Computed values

With r2SCAN, we obtain for Na₃PO₄ [#4] a volume of 12.6 Å³ per atom.
Calculations on the F–Si(O)(O)–Si–H dimer at a strain of +1% with Quantum ESPRESSO (PBE, equivalent core) yield a shift in 2p binding energy of the Si atom on the right of 0.39 eV.
Calculations on Ga-doped Si with a doping level of 10^20.12 cm⁻³ and a growth temperature of 1200 °C with VASP (PBEsol with hybrid band edges) yield a log₁₀ of the free-hole density nh in cm⁻³ of 20.12, an acceptor level EA of 0.0431 eV, a common logarithm of the solubility per cubic centimeter of 20.04 and a solute supersaturation Δμ of 0.0456 eV.
Calculations on Ba₃BiAlO₃ [#11] with r2SCAN+rVV10 yield a mass density of 5.66 g/cm3, an energy relative to competing phases of 22 meV per atom and a cohesion energy of 5.26 eV/atom.
With r2SCAN, we obtain for orthorhombic LaGaO₃ a bulk modulus B0 of 180 GPa. Measurements on it find a bulk modulus of 165 GPa (second-order Birch-Murnaghan fit to published V-P data).
Calculations on Si: silicon with 1 C and 2 Si added, structure fcaac3 with r2SCAN yield an E − E_start of -4.83 eV.
Calculations on Hf2SiAs3 [P-4m2] with PBEsol yield a mass density of 9.57 g/cm3 and a total density of states (TDOS) at EF of 0.29 per eV per atom.
With r2SCAN+U, we obtain for Sr6Ni4Ga2O17 [C2221] (no spin) a volume of 12.1 Å³ per atom.
With PET-MAD, on structures that it relaxed and DFT didn't, we obtain for a (001) slab of YZrGe [#139] (remark: on (001), nearest to Ge and Y) a dissociative adsorption barrier of gas-phase NH₃ (MLIP, on MLIP-relaxed structures) of 0.06 eV, an activation energy for NH₃* dissociation (ML potential energies and geometries) of 0.95 eV and a transition-state energy for NH₃ dissociation (MLIP energies and geometries) of 0.06 eV.
With VASP (PBE), we obtain for the negatively charged NV defect in cubic SiC with germanium in the cap position and tin in the back position at a strain of (+1%, +0.5%, 0%) a zero-field splitting D of 1377 MHz, a rhombic zero-field splitting parameter E of 125 MHz, an isotropic ¹³C hyperfine coupling constant A_iso at C1 of 57.3 MHz and an anisotropic component b of the hyperfine interaction with ¹³C at C1 of 22.9 MHz.
With VASP (PBEsol, Makov-Payne), we obtain for vacancy on a fourfold site next to Zr and Al in Y₂O₃ at a relative chemical potential Δμ(O) of −2 eV a first-electron trap depth of 1.86 eV, a structural relaxation energy associated with the first electron of 0.860 eV and a U_eff of 0.671 eV.
Calculations on a (101̄1) slab of Cs₂Pd₃Bi [#166] with r2SCAN yield a work function Φ of 1.65 eV.
Calculations on Cs₂GeI₄ [#139] with optB86b-vdW yield a formation energy from the elements of -1.08 eV/atom.
With r2SCAN, we obtain for Ti3SiC2 [P63/mmc] a magnetization M of 0.00 Bohr magnetons per atom.
Calculations on TiNbN2 [R-3m] with r2SCAN yield a formation energy from the elements of -1.54 eV/atom.
Calculations on a (011̄2) slab of WMoB₆ [#160] with r2SCAN yield a surface energy per unit area of 3.03 J m-2.
Calculations on NdMg₂Ni [#63] with r2SCAN yield a mass density of 4.86 g/cm3, an energy relative to competing phases of -4 meV per atom and a total density of states (TDOS) at EF of 0.60 per eV per atom.
With our DFT code (r2SCAN), we obtain for Cd-doped GaSe (10^18.5 cm⁻³) grown at 900 °C with an anion share of 0.7 a log₁₀ of the free-hole density nh in cm⁻³ of 17.86, an acceptor level EA of 0.124 eV, a log10 of the compensating charge concentration in cm⁻³ of 15.62 and a solute supersaturation Δμ of 0.0125 eV.
With r2SCAN+rVV10, we obtain for Rb₃Sr₂Al₁₀Ge₂ [#139] a volume of 29.2 Å³ per atom.
Calculations on BaHF [#216] with HSE06 yield a computed minimum direct band gap of 4.99 eV.
With VASP (PBEsol with hybrid band edges), we obtain for CdTe grown at 450 °C and anion share 0.3 with P and Cl doping concentrations of 10^17.5 and 10^17 cm⁻³ a log₁₀ of the free-hole density nh in cm⁻³ of 16.92, an acceptor level EA of 0.0498 eV, a log10 of the compensating charge concentration in cm⁻³ of 17.33 and a solute supersaturation Δμ of 0.245 eV.
With r2SCAN+rVV10, we obtain for a (111) slab of YPS₄ [#12] (remark: perhaps lowered by a distortion) a surface energy per unit area of 0.18 J m-2.
With DD-r2SCANH, we obtain for monoclinic Li₂TiO₃ a computed band gap of 5.63 eV.
Calculations on TlBi₂O₂Cl₅ [#9] with HSE06+D3 yield a computed band gap of 2.46 eV.
With r2SCAN+rVV10, we obtain for HgZn2F6 [Pnma] a formation energy from the elements of -2.29 eV/atom.
With PBE, we obtain for a (0001) slab of Ni₃TiS₅ [#156] (treated as non-magnetic) a surface energy per unit area of 0.02 J m-2.
With r2SCAN, we obtain for Pt₂In₃ [#164] a magnetization M of 0.00 Bohr magnetons per atom.
With PBEsol interface line-up with HSE06 oxide band edges, we obtain for a dielectric stack of 1.8 nm HfO₂ over 0.7 nm SiO₂ topped with WC and containing 1 capping-plane scandium and 3 oxygen-plane nitrogen atoms an effective work function (EWF) of 4.56 eV.
With r2SCAN, we obtain for RbOH [#36] a mass density of 3.61 g/cm3, an energy relative to competing phases of -193 meV per atom and a cohesion energy of 3.37 eV/atom. In experiments on RbOH (P21/m), the density is 3.2 g/cm³ (298 K).
With r2SCAN+rVV10, we obtain for LiAsTeO₆ [#149] a mass density of 5.15 g/cm3, an energy relative to competing phases of 2 meV per atom and a cohesion energy of 4.13 eV/atom.
Calculations on AcAlO₃ [#221] with r2SCAN yield a mass density of 8.70 g/cm3, an energy relative to competing phases of -112 meV per atom and a cohesion energy of 6.72 eV/atom.
With r2SCAN+rVV10, we obtain for a (112̄1) slab of LaPt [#187] a surface energy per unit area of 0.79 J m-2.